Simulation summary

MnLiO2 (I41/a), transition: Néel
functional: r2SCAN+U fit to orders, mean field
mean-field Néel temperature by the fit to orders: 130 K

CoTlBr3 (R-3c)
functional: r2SCAN+rVV10 fit to orders, mean field
mean-field Néel temperature by the fit to orders: 477 K

rutile-type MnF2, transition: Néel
functional: r2SCAN+rVV10 fit to orders
mean-field Néel temperature by the fit to orders: 134 K
Curie-Weiss temperature by the fit to orders: -138 K
magnon bandwidth by the fit to orders: 14 meV
magnon speed by the fit to orders: 5.0 km/s
measured: Curie-Weiss temperature -80 K

FeRbCl3 (Cmmm)
functional: r2SCAN+U+rVV10 fit to orders, mean field
mean-field Néel temperature by the fit to orders: 234 K

FeOF (Pca21), transition: Néel
functional: r2SCAN+rVV10 fit to orders, mean field
mean-field Néel temperature by the fit to orders: 1225 K

MnCaAsF (P4/nmm), transition: Néel
functional: r2SCAN fit to orders, mean field
mean-field Néel temperature by the fit to orders: 1606 K

Ni3Mg4O8 (I4/mmm), transition: Néel
functional: r2SCAN+U fit to orders, mean field
mean-field Néel temperature by the fit to orders: 457 K

NiKCl3 (I4/mcm)
functional: r2SCAN+U+rVV10 fit to orders, mean field
mean-field Néel temperature by the fit to orders: 450 K

CdCoTe2 (Pmc21), transition: Néel
functional: r2SCAN+rVV10 fit to orders, mean field
mean-field Néel temperature by the fit to orders: 486 K

Mn2GeO6 (P42/mnm), transition: Néel
functional: r2SCAN+U fit to orders, mean field
mean-field Néel temperature by the fit to orders: 74 K

CoRbO2 (I-42d), transition: Néel
functional: r2SCAN+U fit to orders, mean field
mean-field Néel temperature by the fit to orders: 1160 K

MnBa2TeO6 (Fm-3m), transition: Néel
functional: r2SCAN+U fit to orders
mean-field Néel temperature by the fit to orders: 66 K
Curie-Weiss temperature by the fit to orders: -183 K
magnon bandwidth by the fit to orders: 13 meV
magnon speed by the fit to orders: 8.2 km/s
measured: Curie-Weiss temperature -168 K (from the magnetic susceptibility, on a powder)

MnB2O4 (C2/c), transition: Néel
functional: r2SCAN+U fit to orders
mean-field Néel temperature by the fit to orders: 105 K
Curie-Weiss temperature by the fit to orders: -120 K
magnon bandwidth by the fit to orders: 11 meV
magnon speed by the fit to orders: 3.4 km/s

KFePO4 (P-1), transition: Néel
functional: r2SCAN+U fit to orders, mean field
mean-field Néel temperature by the fit to orders: 133 K

FeKI4 (P4/nbm), transition: Néel
functional: r2SCAN+rVV10 fit to orders
mean-field Néel temperature by the fit to orders: 164 K
Curie-Weiss temperature by the fit to orders: -122 K
magnon bandwidth by the fit to orders: 19 meV

monoclinic Na3Fe2P3O12 (C2/c), transition: Néel
functional: r2SCAN+U fit to orders
mean-field Néel temperature by the fit to orders: 73 K
Curie-Weiss temperature by the fit to orders: -86 K
magnon bandwidth by the fit to orders: 8 meV
magnon speed by the fit to orders: 4.3 km/s